DFT results

Calculations on C1 Ge3 Sn6 (space group No. 160) with r²SCAN+SOC yield a formation enthalpy of 0.36 eV atom⁻¹.
Calculations on ScIn2Te2S2 (space group Cm) with TM (remark: doubtful: it includes the strain energy of another functional's geometry) yield a formation enthalpy of -0.80 eV atom⁻¹.
Calculations on Al3 Ru1 (space group No. 164) with DFT-PBEsol (remark: doubtful) yield a mean magnitude of the group velocity on the Fermi surface of 5.576 10⁵ m/s.
With MACE-MPA-0+D3(BJ) (machine-learned potential), we obtain for Li3TaSSe3 (space group R3m) a formation enthalpy of -1.03 eV atom⁻¹.
Calculations on Lu1 Se8 V2 Y1 (space group No. 82) (-0.75% biaxial strain in the (001) plane) with DFT-PBEsol (remark: doubtful: the gap is so narrow that the bands may be crossed or inverted) yield a calculated VBM–CBM gap of 0.04 eV.
Calculations on K1 Mg4 P3 (space group No. 123) with DFT-r2SCAN (remark: without LO-TO splitting) yield a maximum zone-center phonon frequency (no LO-TO splitting) of 369 cm-1.
Calculations on Al1 Nb1 V1 (space group No. 74) with PBEsol+DMFT yield a largest persistent d-electron local moment in the paramagnet of 0.286 Bohr magnetons, a largest equal-time local magnetic moment of any d shell of 1.912 Bohr magnetons and a mass enhancement m*/m of 1.229.
With DFT-PBEsol, we obtain for zinc fluorotitanate (ZnTiF<sub>6</sub>) (space group No. 148) (remark: doubtful: two programs disagree under PBEsol) an average volume per atom of 13.8 Å³ per atom.
With DFT-PBEsol, we obtain for calcium pyrotantalate (Ca<sub>2</sub>Ta<sub>2</sub>O<sub>7</sub>) (space group No. 63) (at 20 GPa) an average volume per atom of 11.8 Å³ per atom. As measured, Ca2Ta2O7 (Fd-3m) at ambient pressure has a volume of 12.67 Å³/atom (diffraction).
With DFT-HSE06, we obtain for La2NbVO8 (space group I-4m2) a calculated VBM–CBM gap of 4.97 eV.
Calculations on Cs2KRbCa4Sb4 (space group I4mm) (-1% uniaxial strain along [100]) with DFT-r2SCAN yield a lowest zone-centre optic mode frequency (negative when imaginary) of 37.42 cm-1, a mean high-frequency relative permittivity of 5.497 and a mean long-wavelength refractive index of 2.345.
With DFT-PBEsol, we obtain for Cl2 Hf1 I4 Rb2 (space group No. 12) (remark: without LO-TO splitting) a maximum zone-center phonon frequency (no LO-TO splitting) of 290 cm-1.
With LDA (VWN), we obtain for Ge2 Hf1 Ta2 Zr1 (space group No. 107) an electronic density of states near the Fermi level (within about 0.2 eV) of 0.478 states/eV per atom.
With LAK, we obtain for Be1 Cu2 (space group No. 139) (remark: doubtful) a mean magnitude of the group velocity on the Fermi surface of 9.996 10⁵ m/s.
With DFT-r2SCAN, we obtain for Cd1 Si1 Sr2 (space group No. 38) a ρ of 4.112 g/cc, an average nearest-neighbour interatomic distance of 3.051 Å, a lattice parameter a of 4.549 Å, a lattice parameter b of 4.724 Å, a c lattice constant of 11.87 Å and a mean bond length between the Cd site and its 2 nearest neighbours of 2.727 Å.
Calculations on Al1 As2 Ga2 In1 Sb2 (space group No. 8) with PBE0+SOC yield an average volume per atom of 27.2 Å³ per atom.
With DFT-PBEsol, we obtain for Ba2 O3 Sr1 (space group No. 63) (at 4.5 GPa) a calculated lowest direct band-gap energy E<sub>dir</sub> of 2.613 eV.
Calculations on Cs1 H1 I2 (space group No. 140) with MACE-MPA-0 (machine-learned potential) yield a Hill shear modulus of 5.16 GPa, a Hill Young's modulus E<sub>H</sub> of 13.00 GPa, an elastic tensor component C<sub>11</sub> of 16.68 GPa, an elastic tensor component C<sub>12</sub> of 7.95 GPa, an elastic tensor component C<sub>13</sub> of 4.83 GPa and an elastic tensor component C<sub>33</sub> of 13.57 GPa.
With PET-MAD-S 1.6+D3(BJ) (machine-learned potential), we obtain for Br1 H2 La1 (space group No. 166) an elastic tensor component C<sub>44</sub> of 10.63 GPa and a Voigt-Reuss-Hill Poisson ratio ν<sub>VRH</sub> of 0.237.
Calculations on 3R-MoS2 (space group R3m) (-2.4% biaxial strain in the (0001) plane) with B1WC yield a calculated lowest direct band-gap energy E<sub>dir</sub> of 2.811 eV.
With OFR2, we obtain for C1 Hf1 In1 Sc2 (space group No. 123) an average volume per atom of 18.2 Å³ per atom.
With optB88-vdW, we obtain for hafnium(IV) selenide (HfSe<sub>2</sub>) (space group No. 186) an average volume per atom of 25.8 Å³ per atom.
Calculations on C1 La1 Si2 V2 (space group No. 123) (on the lattice of LaMo2Si2C) with DFT-PBEsol yield an electronic density of states near the Fermi level (within about 0.2 eV) of 0.740 states/eV per atom, a direction-averaged Drude plasma frequency of 2.698 eV, a free-carrier plasma energy in the ab plane of 2.838 eV, a Drude plasma frequency for light polarized along c of 2.393 eV, an orientation-averaged ρλ product of 20.15 10⁻¹⁶ Ω m² and an in-plane ρ<sub>0</sub> × λ (⊥ c) of 17.04 10⁻¹⁶ Ω m².
Calculations on ditantalum silicide (Ta<sub>2</sub>Si) (space group No. 140) (-3% biaxial strain in the (001) plane) with DFT-r2SCAN yield an electronic density of states near the Fermi level (within about 0.2 eV) of 0.440 states/eV per atom, a strain energy E<sub>s</sub> of 34.74 meV per atom and an average in-plane stress (tensile positive) of -12.00 GPa.